DFT results

LDA predicts that zirconium titanium nickel silicide (ZrTi2NiSi4) (Pmm2, no. 25) has an atomic volume of 14 Å³/atom.
SevenNet-l3i5 (machine-learned potential) predicts that strontium copper lead oxide (SrCuPbO4) (I4mm, no. 107) has a heat of formation of -1.3 eV atom⁻¹.
As measured, unstrained MnS (Fm-3m) has a density of 4 g/cm³ (green form). PBEsol predicts that MnS (Cmc21) (-0.75% uniaxial strain along [100]) has a cell parameter a of 3.791 Å, a b-axis length of 6.427 Å, a lattice constant c of 6.348 Å, a density of 3.736 g/cm³, a mean distance to the closest neighbouring atom of 2.316 Å and a distance from sulfur to the closest atom in its first coordination shell of 2.316 Å.
LDA gives In2Sb2S3Te3 (Cm, no. 8) a heat of formation of -0.3 eV atom⁻¹.
HSE06 predicts that a two-dimensional crystal of hafnium titanium oxide (HfTiO6) (remark: doubtful) has an E_vac − E_CBM of 5.5 eV.
PBEsol gives lutetium silver vanadium oxide (LuAgV4O12) (P-1, no. 2) ((001) plane strained biaxially by -0.5%) (remark: doubtful) a directionally averaged hole effective mass (harmonic mean) of 6.142 mₑ.
PBEsol predicts that FeCoMnNi (Pmmm) (+2% uniaxial strain along [100]) has a density of states within about 0.2 eV of the Fermi energy of 1.412 states/eV per atom, a mean Fermi velocity ⟨vF⟩ of 2.500 10⁵ m/s, a spin polarization near EF of 38.02 %, a max. atomic spin moment ms of 1.665 μ_B, a ΔE vs. the undeformed cell of 2.682 meV/atom and an axial stress under uniaxial loading (tensile positive) of 4.009 GPa.
In experiments on LiZnP (F-43m), the volume is 16.08 Å³/atom (diffraction). PBEsol gives LiZnP (F-43m) an atomic volume of 15 Å³/atom.
PBEsol0 gives magnesium cadmium zinc oxide (MgCd3Zn2O6) (Cm, no. 8) a calculated band gap Eg of 2.3 eV.
PW91 predicts that InBP2 (P-4m2, no. 115) (remark: without LO-TO splitting) has a highest Γ-point phonon frequency of 630 cm^-1.
PBE gives C3Sn (P-4m2, no. 115) a calculated band gap Eg of 0.2 eV.
PBEsol gives tantalum oxide (Ta2O5) (Pmmn, no. 59) a compression modulus of 216 GPa.
r2SCAN gives NbAl5 (P6322) (remark: doubtful) a density of states within about 0.4 eV of the Fermi energy of 0.470 states/eV per atom.
r2SCAN predicts that NaI (Fm-3m) has a directionally averaged hole effective mass (harmonic mean) of 0.829 mₑ.
PBE gives aurostibite (AuSb2) (remark: doubtful) a density of states within about 0.4 eV of the Fermi energy of 0.491 states/eV per atom.
HSE06@PBE gives HfZrS2Se2 (P1, no. 1) (P1-ordered, unlike-pair fraction 67%) a calculated band gap Eg of 2.8 eV.
HSE06@PBE predicts that Al3As2Sb (P3m1, no. 156) (+1.5% uniaxial deformation along [0001]) has a calculated Eg (direct) of 1.290 eV.
Measurements on Cu (Fm-3m) find a density of 8.92 g/cm³ (cubic, 293 K) and a = 3.61 Å (fcc, 298 K). PBEsol predicts that fcc Cu has a density of 9.367 g/cm³, a mean distance to the closest neighbouring atom of 2.516 Å, a cell parameter a of 3.558 Å and a mean distance d_avg of the 12 nearest atoms from the Cu site of 2.516 Å.
PBE predicts that barium strontium niobium oxide (BaSrNb2O6) (P4/mmm, no. 123) ((100) plane strained biaxially by +2%) has an atomic volume of 14 Å³/atom.
HSE06@PBE predicts that a two-dimensional crystal of SnSO4 (-0.5% in-plane biaxial strain) has a calculated Eg (direct) of 5.562 eV.
PBE gives rhodium platinum oxide (RhPt3O8) (P2/m, no. 10) an atomic volume of 11 Å³/atom.
PBE+D3(BJ) predicts that CaI2 (P63mc) (on the lattice of CdI2) (remark: without LO-TO splitting) has a highest Γ-point phonon frequency of 252 cm^-1.
SevenNet-l3i5+D3(BJ) (machine-learned potential) predicts that Zn2HfGeO6 (R3, no. 146) has a heat of formation of -2.1 eV atom⁻¹.
PBE predicts that GaAl4BN6 (Cm) has a distance from nitrogen to the closest atom in its first coordination shell of 1.578 Å and a first-shell N bond distance (max.) of 1.972 Å.